Comparing methods with experiment: highest zone-center phonon (calculated without LO-TO splitting)

Se (P3121)
- calculated, PBE+D3(BJ)+SOC: 197.9 cm⁻¹
- calculated, PBEsol: 201.1 cm⁻¹
- calculated, LDA: 197.9 cm⁻¹
- calculated, PET-OMat-S+D3(BJ) (machine-learned potential): 207.2 cm⁻¹
- calculated, rev-vdW-DF2: 196.8 cm⁻¹
- experiment: 236 cm⁻¹ (chain-structured selenium, powder, Raman spectroscopy)

zinc blende ZnS (F-43m)
- calculated, LDA: 292.4 cm⁻¹
- experiment: 278 cm⁻¹ (at 16 K, by Raman scattering)
- experiment: 277 cm⁻¹ (Raman scattering at room temperature)
- experiment: 276.9 cm⁻¹ (inelastic neutron scattering at room temperature)

cubic BaSnO3 (Pm-3m)
- calculated, PW91: 572.5 cm⁻¹
- calculated, PBEsol: 611.4 cm⁻¹
- calculated, PBE: 564.3 cm⁻¹
- calculated, rigid-ion Morse (force field): 666 cm⁻¹
- calculated, r2SCAN: 615 cm⁻¹
- experiment: 723 cm⁻¹ (cubic perovskite, single crystal, LO3 mode, flux-grown, far-IR spectroscopy)

rutile ZnF2
- calculated, PBEsol: 506.6 cm⁻¹
- calculated, r2SCAN: 521 cm⁻¹
- calculated, PBE0: 513 cm⁻¹
- calculated, LDA: 534 cm⁻¹
- calculated, HSE06: 511 cm⁻¹
- experiment: 522 cm⁻¹ (rutile, single crystal, B2g mode)

Ta2NiS5 (Cmcm)
- calculated, PBE+D3(BJ): 398.5 cm⁻¹
- calculated, PET-OMAD-S+D3(BJ) (machine-learned potential): 412.7 cm⁻¹
- experiment: 392.6 cm⁻¹ (orthorhombic layered, single crystal, Raman spectroscopy)
- experiment: 393 cm⁻¹ (the highest Raman-active mode, by Raman scattering, on a single crystal)

orthorhombic CuGeO3
- calculated, r2SCAN+rVV10: 853 cm⁻¹
- calculated, PBEsol+U: 837 cm⁻¹
- experiment: 880 cm⁻¹ (orthorhombic, powder, 300 K, FT-Raman spectroscopy)
- experiment: 879 cm⁻¹ (Raman scattering)
- experiment: 890.9 cm⁻¹ (orthorhombic, non-dimerized, single crystal, inelastic neutron scattering)

zircon-type ErVO4
- calculated, r2SCAN: 924 cm⁻¹
- calculated, HSE06: 946 cm⁻¹
- experiment: 890 cm⁻¹ (Raman)

α-PtO2 (P-3m1)
- calculated, HSE06+D3: 611.1 cm⁻¹
- calculated, r2SCAN+D3(BJ): 574.5 cm⁻¹
- calculated, vdW-DF3-opt1: 562 cm⁻¹
- calculated, LDA: 578.6 cm⁻¹
- calculated, r2SCAN+rVV10: 578 cm⁻¹
- experiment: 560 cm⁻¹ (α, Eg, highest of Raman-active modes only, Raman scattering)

rock-salt NaF (Fm-3m)
- calculated, PBE: 228.7 cm⁻¹
- calculated, r2SCAN: 262 cm⁻¹
- calculated, HSE06: 238 cm⁻¹
- calculated, PET-OMAD-S (machine-learned potential): 236 cm⁻¹
- calculated, LDA: 278 cm⁻¹
- experiment: 250.5 cm⁻¹

K2SiH6 (Fm-3m)
- calculated, r2SCAN: 1819 cm⁻¹
- calculated, LDA: 1744 cm⁻¹
- calculated, MACE-MPA-0 (machine-learned potential): 1723 cm⁻¹
- calculated, PBEsol: 1748 cm⁻¹
- calculated, HSE06: 1826 cm⁻¹
- experiment: 1739 cm⁻¹ (powder, Raman)

rhombohedral perovskite LaCoO3
- calculated, r2SCAN+U: 686 cm⁻¹
- experiment: 677 cm⁻¹ (Raman)

In2Si2O7 (C2/m)
- calculated, r2SCAN: 1153 cm⁻¹
- calculated, PBEsol: 1131 cm⁻¹
- calculated, HSE06: 1156 cm⁻¹
- calculated, PBE: 1102 cm⁻¹
- calculated, PBE0: 1156 cm⁻¹
- experiment: 1175 cm⁻¹ (infrared spectroscopy)

shortite Na2Ca2(CO3)3
- calculated, r2SCAN: 1529 cm⁻¹
- experiment: 1513 cm⁻¹ (295 K, Raman spectroscopy)

zinc-blende InP (F-43m)
- calculated, HSE06: 300 cm⁻¹
- calculated, PBE: 284 cm⁻¹
- calculated, RPBE: 274.2 cm⁻¹
- calculated, SevenNet-l3i5 (machine-learned potential): 330.8 cm⁻¹
- calculated, LDA: 304 cm⁻¹
- experiment: 302 cm⁻¹ (zinc blende, confocal micro-Raman)

vacancy-ordered double perovskite Cs2PtCl6
- calculated, r2SCAN+rVV10: 333 cm⁻¹
- calculated, r2SCAN: 330.8 cm⁻¹
- calculated, PBEsol: 333.8 cm⁻¹
- experiment: 338.9 cm⁻¹ (low-temperature Raman)
- experiment: 335 cm⁻¹ (powder, Raman)

kaolinite (Al2Si2O5(OH)4)
- calculated, r2SCAN+rVV10: 3814 cm⁻¹
- experiment: 3684 cm⁻¹ (powder, Raman)